DFT results

Ti2NbSn (P42/mmc) | DFT-PBE | mass density: 6.96 g/cm³ | energy above the lowest-energy combination of other phases: 19 meV per atom | cohesive energy: 5.42 eV per atom | density of states at the Fermi level: 1.64 per eV per atom
CrVO4 (C2/m, no. 12) | r²SCAN+U | maximum magnetic moment on an individual atom: 2.35 μB | Js: 0.00 T | E(lowest non-FM order) − E(FM): -9.6 meV per magnetic atom; vs observed: CrVO4 (Cmcm): ordered moment 2.1 μB (powder, for Cr, 4.2 K, low-resolution neutron diffraction)
TiTc2Mn (Fm-3m, no. 225) | DFT (r2SCAN) | volume per atom: 14.1 A^3/atom
AgGaI4 (Pmn21, no. 31) | hybrid DFT (HSE06) | calculated direct band gap: 3.19 eV
Be6As3P (Ia-3, no. 206) | diffusion Monte Carlo on cohesion (with LDA's fixed nodes) | cohesive energy E_coh from diffusion quantum Monte Carlo: 3.37 eV per atom
Ra2FeWO6 (I4/mmm, no. 139) | DFT (r2SCAN) | heat of formation: -2.56 eV per atom
U2CuGa3 (Pmm2, no. 25) | DFT (r2SCAN) | total magnetic moment per atom: 0.97 Bohr magnetons per atom
NaBeF3 (P212121, no. 19) | hybrid DFT (HSE06) | calculated direct band gap: 9.69 eV
sulvanite-type Cu3VSe4 | DFT-PBE | total magnetic moment per atom: 0.00 Bohr magnetons per atom
ThPt5Sn (R-3, no. 148) | DFT-PBEsol | volume per atom: 18.2 A^3/atom
Hf3Ni2Os3B2 (Pmma, no. 51) | DFT (r2SCAN) | volume per atom: 13.4 A^3/atom
HfB2O5 (P4/nbm, no. 125) | DFT (r2SCAN) | volume per atom: 10.0 A^3/atom
antifluorite K2S | HSEsol | volume per atom: 32.8 A^3/atom; vs observed: volume 33.65 Å³/atom (diffraction)
NaScSe2 (Cmmm, no. 65) | DFT (r2SCAN) (remark: the crystal is unstable) | energy cost of selenium loss to the elemental solid: 3.33 eV per Se atom
CsBiTeO6 (P312, no. 149) | DFT (r2SCAN) | total magnetic moment per atom: 0.00 Bohr magnetons per atom
LiHB2O4 (P1, no. 1) | r²SCANh | total magnetic moment per atom: 0.00 Bohr magnetons per atom
Rb2CrSiTe4 (I222, no. 23) | DFT (r2SCAN) | total magnetic moment per atom: 0.00 Bohr magnetons per atom
PdCl3 (R-3c, no. 167) | hybrid DFT (HSE06) | calculated band-gap energy: 0.57 eV
Mg3SbN (Pm-3m, no. 221) | diffusion Monte Carlo on cohesion (with LDA's fixed nodes) | cohesive energy E_coh from diffusion quantum Monte Carlo: 3.14 eV per atom
Sr2Ni3Te2O12 (R3) | DFT (r2SCAN) | heat of formation: -1.66 eV per atom
ScNi5 (F-43m, no. 216) | DFT (r2SCAN) | heat of formation: -0.23 eV per atom
BaSrBe4As4 (Cmmm, no. 65) | diffusion Monte Carlo on cohesion (with LDA's fixed nodes, against r²SCAN) | cohesive energy correction ΔE_coh from diffusion quantum Monte Carlo: -0.24 eV per atom
Na6MgSeS3 (Cmc21) | DFT (r2SCAN) | calculated direct band gap: 3.04 eV
Rb2MnPdCl6 (P4/mmm, no. 123) | r²SCAN+U+rVV10 | heat of formation: -1.62 eV per atom
Ti3B8P6 (P-3m1, no. 164) | DFT-PBE | heat of formation: -0.59 eV per atom
CsH (Pm-3m) | hybrid DFT (HSE06) | calculated band-gap energy: 0.72 eV; vs observed: CsH (Fm-3m): band gap 4.4 eV (at zero pressure)
HgRh2SnSe4 (P2/m, no. 10) | DFT (r2SCAN) | total magnetic moment per atom: 0.00 Bohr magnetons per atom
BaGeTeO6 (P312, no. 149) | hybrid DFT (HSE06) | heat of formation: -1.83 eV per atom
NaAgF6 (R-3, no. 148) | DFT (r2SCAN) | mass density: 3.66 g/cm³ | cohesive energy: 2.59 eV per atom
AsO2Cl3 (Pc) | r²SCAN+D4 | total magnetic moment per atom: 0.00 Bohr magnetons per atom
Li2MnTe2 (Ibam, no. 72) | r²SCAN+rVV10 | total magnetic moment per atom: 0.00 Bohr magnetons per atom
SiBrF3 (P21, no. 4) | r²SCAN+rVV10 | heat of formation: -2.76 eV per atom